First-principles data

tetragonal Tl2TeBr6 (space group P4/mnc) by r2SCAN+rVV10 -> formation energy -0.68 eV/atom
pyrochlore Ta2Sn2O7 by DFT-r2SCAN -> volume 13.7 Å³/atom [experimental value: volume = 13.08 Å³/atom (diffraction)]
FeTe2O5Br (space group P21/c) by revTPSS -> formation energy -0.99 eV/atom
cubic ytterbium phosphide (YbP) (space group Fm-3m) by vdW-DF-cx -> spin moment of Yb 0.00 μB [experimental value: ordered moment = 0.79 μB (for Yb)]
alpha-selenium dioxide by r2SCANh -> formation energy -0.68 eV/atom [experimental value: formation enthalpy = -230 kJ/mol (298 K)]
Y3Fe5O12 (space group Ia-3d) by LAK -> magnetic moment 0.25 μB/atom [experimental value: saturation moment per atom = 0.25 μB (garnet)]
monoclinic copper germanium sulfide by MS2 -> elastic constant C33 136 GPa, elastic constant C44 28.7 GPa, elastic constant C66 38.9 GPa
NaCeP2Se6 (space group P21/c) by BLYP -> volume 29.0 Å³/atom [experimental value: volume = 25.52 Å³/atom (293 K, diffraction)]
hexagonal GaTi2 (space group P6_3/mmc) by r2SCAN+rVV10 -> cohesive energy 4.76 eV per atom
orthorhombic rubidium tetrachlorocuprate (Rb2CuCl4) (space group Cmce) by r2SCAN0 -> lattice constant a 15.626 Å, lattice constant b 7.162 Å, lattice constant c 7.162 Å [experimental value: a = 15.534, b = 7.197, c = 7.187 Å (diffraction, on the paper's own axes)]
Co2Si (space group Pnma) by DFT-PBE -> magnetic moment 0.20 μB/atom
double perovskite barium magnesium tungstate (space group Fm-3m) by DFT-r2SCAN -> cohesive energy 6.09 eV per atom
AlB2-type chromium diboride by MACE-MPA-0 (a learned potential that was trained on PBE), at its own relaxed structure and not DFT's -> formation energy -0.35 eV/atom [experimental value: formation enthalpy = -125.5 kJ/mol (hexagonal, 298 K)]
BeTe (space group F-43m) by vdW-DF-cx -> bulk modulus 58 GPa [experimental value: bulk modulus = 66.8 GPa]
PbF2 (space group Fm-3m), on the r2SCAN structure by DFT-HSE06 (remark: on the structure from r²SCAN) -> electronic permittivity 3.04 [experimental value: electronic permittivity = 2.9 (fluorite, approximate value)]
calcite-type GaBO3 (space group R-3c) by DFT (LDA) -> lattice constant a 4.545 Å, lattice constant c 13.973 Å [experimental value: a = 4.571, c = 14.192 Å (single crystal, 293 K, single-crystal X-ray diffraction)]
cubic cerium hexaboride (CeB6) (space group Pm-3m) by AM05 -> magnetic moment 0.09 μB/atom
β-uranium trioxide by HSEsol -> calculated least direct gap 3.37 eV [experimental value: band gap = 2.17 eV (experimental value quoted from Idriss)]
hexagonal Sn3Hf5 (space group P6_3/mcm) by optB88-vdW -> formation energy -0.35 eV/atom
L21 InMnNi2 by PET-OMATPES (a learned potential that was trained on r2SCAN), at its own relaxed structure and not DFT's -> volume 13.7 Å³/atom [experimental value: volume = 13.96 Å³/atom (diffraction)]
CoTiO3 (space group R-3) by AM05 -> lattice constant a 4.985 Å, lattice constant c 13.831 Å [experimental value: a = 5.06, c = 13.892 Å (single crystal, 100 K, single-crystal X-ray diffraction)]
monoclinic Cu3KS2 (space group C2/m) by PBE0 -> volume 18.3 Å³/atom [experimental value: volume = 18.23 Å³/atom (diffraction)]
monoclinic gallium trichloride (GaCl3) (space group C2/m) by HSE06+D3 -> formation energy -1.30 eV/atom [experimental value: formation enthalpy = -525 kJ/mol (298 K, thermochemical tables)]
tetragonal Ag2Gd (space group I4/mmm) by r2SCAN0 -> formation energy -0.24 eV/atom
magnesium aluminate spinel by r2SCAN+D3 -> static dielectric constant 7.8 [experimental value: static permittivity = 8.2 (spinel, ceramic, at 1 MHz)]
cerussite (lead carbonate) by r2SCANh -> lattice constant a 6.094 Å, lattice constant b 5.178 Å, lattice constant c 8.512 Å [experimental value: a = 6.141, b = 5.179, c = 8.492 Å (diffraction, on the paper's own axes)]
Cu6Sn5 (space group C2/c) by HSEsol -> elastic constant C33 156 GPa, elastic constant C44 42.2 GPa, elastic constant C66 47.6 GPa
tetragonal Ti2Sm2O5S2 (space group I4/mmm) by PBE+D3 -> lattice constant a 3.812 Å, lattice constant c 23.010 Å [experimental value: a = 3.819, c = 22.964 Å (diffraction)]
Ba3V2O8 (space group R-3m) by r2SCAN0 (remark: the highest polar mode's) -> TO phonon at Γ 916 cm⁻¹
inverse spinel magnesium indium sulfide (space group Imma) by vdW-DF3-opt2 -> volume 22.3 Å³/atom [experimental value: MgIn2S4 (Fd-3m): volume = 21.80 Å³/atom (diffraction)]
tetragonal palladium(II) selenide (PdSe) (space group P4_2/mbc) by BLYP -> lattice constant a 12.033 Å, lattice constant c 7.276 Å [experimental value: a = 11.565, c = 6.998 Å]
tetragonal lanthanum copper oxyselenide (LaCuOSe) (space group P4/nmm) by vdW-DF3-opt2 -> formation energy -2.12 eV/atom